Crystal & Space group & Case & measured & Method & Volume [Å³ per atom] \\
\hline
Hf3V3C5N & P4/mmm & - & - & PBEsol & 10.5 \\
Sn3InO & Pm-3m & +1% biaxial strain in the (001) plane & - & LDA & 22.2 \\
K3SbTe3 & R3m & - & K3SbTe3 (P213): volume 40.09 Å³/atom (diffraction) & r2SCAN & 40.1 \\
tetragonal Zn$_3$SSe$_2$ & I$\bar{4}$m2, tetragonal & - & - & PBEsol & 21.3 \\